Compound & Symmetry & System & measured & Method & Remark & Computed bandgap energy [eV] \\
\hline
bcc elemental iron & Im3̄m, #229 & uniaxially strained by -2.4% along [111], zero transverse strain & unstrained Fe (Im-3m): band gap = 0 eV (a metal, no gap) & LDA & - & 0.0 \\
MgAuBi & P63/mmc & - & - & WC & - & 0.0 \\
Hf4Ag3Au5 & I4mm & - & - & GGA-PBEsol & - & 0.0 \\
trigonal Pt₃ZrSe₅Te₃ & P3m1, #156 & - & - & HSE & - & 0.0 \\
RhMgIn3 & Pm-3m & - & - & HSE & - & 0.0 \\
Co₆Ta₇ μ phase & - & [0001] axis strained uniaxially by +1% & - & GGA-PBEsol & - & 0.0 \\
V3Al & Cmcm & - & V3Al (A15, Pm-3n): band gap = 0 eV (a metal, no gap) & r2SCAN+rVV10 & - & 0.0 \\
Pd5Au4 & C2/m & - & - & MS0 & - & 0.0 \\
monoclinic silver indium ditelluride (AgInTe₂) & P2₁, #4 & - & AgInTe2 (I-42d): band gap = 1.0 eV (bulk) & B1WC & - & 0.7 \\
Mg3MnO4 & Cmmm & - & - & mTASK & - & 4.3 \\
trigonal Cu₂MgBaP₂ & P3̄m1, #164 & under biaxial strain of +3% in the (101̄0) plane & - & HSE & - & 0.0 \\
monoclinic C₂H₆Cl₂SO & P2₁, #4 & 2 GPa & - & r2SCAN+D4 & - & 2.8 \\
tetragonal CoRu₃MoTi₃ & P4mm, #99 & - & - & MS-B86bl & - & 0.0 \\
tetragonal CdAgAsS₄ & I4̄, #82 & - & - & RS-DDH & - & 2.7 \\
tetragonal FeIrCaP₂ & I4̄m2, #119 & - & - & HSE & - & 0.0 \\
tetragonal TaScSr₂O₆ & P4/mmm, #123 & uniaxially strained by +1.5% along [001], zero transverse strain & - & r²SCAN & - & 1.8 \\
cubic ReU₃O₁₂ & Im3̄m, #229 & - & - & HSE & doubtful & 0.0 \\
In7GaTe3Se5 & P3m1 & at 3 GPa & - & r2SCAN+D3(BJ) & - & 0.5 \\
KAgO2 & C2/m & - & - & r²SCAN & - & 1.1 \\
tetragonal BiGd₂O₂ & I4/mmm, #139 & (001) plane strained biaxially by +2%, remaining dimensions unchanged & - & HSE & - & 0.0 \\
orthorhombic ordered Mo₂Si₀.₅Ge₀.₅ & Pmc2₁, #26 & - & - & PBEsol+DMFT & - & 0.0 \\
monoclinic iridium dinitride (IrN₂) & P2₁/c, #14 & under biaxial strain of -1.5% in the (100) plane & - & r²SCAN & - & 0.4 \\
monoclinic Y₅LaAs₆ & C2/m, #12 & under biaxial strain of -1% in the (010) plane & - & GGA-PBEsol & - & 0.0 \\
monoclinic AlBiBaS₄ & C2/m, #12 & - & - & LDA & - & 1.3 \\
tetragonal Pd₄RuFe₃Sc₈ & I4/mmm, #139 & 6 GPa & - & r²SCAN & - & 0.0 \\
trigonal V₂ZrSe₄Te₂ & P3m1, #156 & spin-unpolarized & - & HSE & - & 0.0 \\
CaAu2SiS4 & I222 & on the lattice of SrAu2SiS4 & - & DD-r2SCANH & - & 2.5 \\
Pb3Si3N8 & P-6 & -0.8% biaxial strain in the (0001) plane & - & GW (G₀W₀@r2SCAN) & - & 1.2 \\
rhombohedral Ag₃AsO₃ & R3c, #161 & under biaxial strain of +1.5% in the (0001) plane & - & AM05 & - & 1.8 \\
ScTlF6 & R-3 & - & - & optB88-vdW & - & 4.0 \\
cubic Mo₂Y₂O₇ & Fd3̄m, #227 & - & - & PBEsol+DMFT & - & 0.0 \\
tetragonal ScLaSrO₄ & I4mm, #107 & - & - & HSE & - & 4.9 \\